compound & space group & case & method & atomic volume [Å³/atom] & experimental value \\
\hline
hexagonal GaYO$_{3}$ & P6$_{3}$cm & - & DFT-r2SCAN & 12.3 & - \\
HfPbI$_{6}$ & C2/m & - & r²SCAN+rVV10 & 41.3 & - \\
monoclinic BaBiO3 & C2/m & - & DFT-r2SCAN & 16.6 & volume = 16.35 Å³/atom (diffraction) \\
Y2Mo1.5Mn0.5O7 & Fd-3m & random alloy & r²SCAN+U & 12.2 & - \\
ordered Sc$_{0.5}$Al$_{0.5}$N & Pmc2$_{1}$ & - & DFT-r2SCAN & 12.1 & - \\
Co0.746Cu0.254 & Fm-3m & random alloy & DFT-r2SCAN & 11.0 & - \\
Ta0.233Nb0.767N & P-6m2 & random alloy & DFT-r2SCAN & 10.8 & - \\
Cu$_{7}$La$_{8}$O$_{19}$ & C2/c & - & DFT-r2SCAN & 13.0 & - \\
CuLaS$_{2}$ & P2$_{1}$/c & - & DFT-r2SCAN & 20.8 & volume = 20.70 Å³/atom (diffraction) \\
V$_{1.75}$Ru$_{0.25}$O$_{5}$ & Pmmn & randomly mixed alloy & r²SCAN+rVV10 & 12.3 & - \\
stannite Ag2CdGeSe4 & I-42m & - & r²SCAN+rVV10 & 26.0 & - \\
SnSe$_{1.939}$O$_{0.061}$ & P-3m1 & randomly mixed alloy & r²SCAN+rVV10 & 26.1 & - \\
GeSe1.792S0.208 & Fdd2 & random alloy & r²SCAN+rVV10 & 28.7 & - \\
Ag$_{0.467}$Cu$_{1.533}$ZnSnS$_{4}$ & I-42m & randomly mixed alloy & DFT-r2SCAN & 20.5 & - \\
Cd$_{2}$HgMgS$_{4}$ & I-42m & - & r²SCAN+rVV10 & 24.5 & - \\
Ni$_{0.375}$Mg$_{0.625}$WO$_{4}$ & P2/c & randomly mixed alloy & r²SCAN+U & 10.8 & - \\
LuNi$_{0.25}$Rh$_{0.75}$O$_{3}$ & P2$_{1}$/c & randomly mixed alloy & r²SCAN+U & 11.0 & - \\
anticotunnite magnesium silicide & - & - & DFT-r2SCAN & 19.6 & Mg2Si (Fm-3m): volume = 21.34 Å³/atom (diffraction) \\
TiTe$_{1.476}$Se$_{0.524}$ & P-3m1 & randomly mixed alloy & r²SCAN+rVV10 & 26.2 & - \\
CdSiAs0.214P1.786 & I-42d & random alloy & DFT-r2SCAN & 21.5 & - \\
CuCaP$_{2}$O$_{7}$ & P2$_{1}$/c & - & DFT-r2SCAN & 11.8 & volume = 11.77 Å³/atom (diffraction) \\
Ca4RuO6 & R-3c & - & DFT-r2SCAN & 12.7 & - \\
Ag$_{0.375}$Cu$_{0.625}$InSe$_{2}$ & I-42d & randomly mixed alloy & r²SCAN+rVV10 & 25.4 & - \\
BaYCuS3 & Cmcm & - & DFT-r2SCAN & 23.2 & - \\
Au0.476Pt0.524Al2 & Fm-3m & random alloy & DFT-r2SCAN & 17.6 & - \\
Sr$_{0.25}$La$_{0.75}$Al$_{4}$ & I4/mmm & randomly mixed alloy & DFT-r2SCAN & 21.4 & - \\
Bi12SnO20 & I23 & - & DFT-r2SCAN & 16.4 & - \\
SrSi$_{0.25}$Ge$_{0.75}$O$_{3}$ & C2/c & randomly mixed alloy & DFT-r2SCAN & 15.7 & - \\
SnCrSe$_{4}$ & C2/m & - & r²SCAN+rVV10 & 23.4 & - \\
GaAlO$_{3}$ & R-3c & randomly mixed alloy & DFT-r2SCAN & 9.1 & - \\
Se2O5 & P21/c & - & r²SCAN+rVV10 & 15.2 & volume = 15.85 Å³/atom (diffraction) \\
Zn$_{0.5}$Ni$_{0.5}$Cr$_{2}$O$_{4}$ & Fd-3m & randomly mixed alloy & r²SCAN+U & 10.3 & - \\